compound & symmetry & theory & result & expt. \\
\hline
VO2 (vanadium(IV) oxide) & Pca2_1, #29 & GGA-PBE & volume per atom 9.0 Å³/atom & VO2 (P21/c): volume 9.84 Å³/atom (diffraction) \\
UVC2 & Pnma, #62 & r2SCAN+rVV10 & ΔHf -0.49 eV atom⁻¹ & - \\
cubic K2SiF6 & Fm-3m & r2SCAN+rVV10, harmonic & lowest zone-center optical phonon frequency from r2SCAN (imaginary modes shown as negative) 85 cm-1; ω_max(Γ) (r2SCAN, no LO-TO splitting) 734 cm-1; r2SCAN frequency of the softest cell-doubling mode (imaginary shown as negative) 54 cm-1; phonon ω_min (r2SCAN, negative if imaginary, else 0) 0 cm-1; max. phonon freq. (r2SCAN) 810 cm-1; phonon DOS centroid (r2SCAN) 324 cm-1 & highest zone-centre phonon 722 cm⁻¹ (cubic, powder, infrared and INS) \\
Ti2InC MAX phase & - & r²SCAN & ρ 6.15 g/cm^3; formation energy with respect to competing phases -45 meV/atom; atomisation energy per atom 5.64 eV atom⁻¹; density of states at the Fermi level 0.28 per eV per atom & density 6.2 g/cm³ (theoretical density from lattice parameters) \\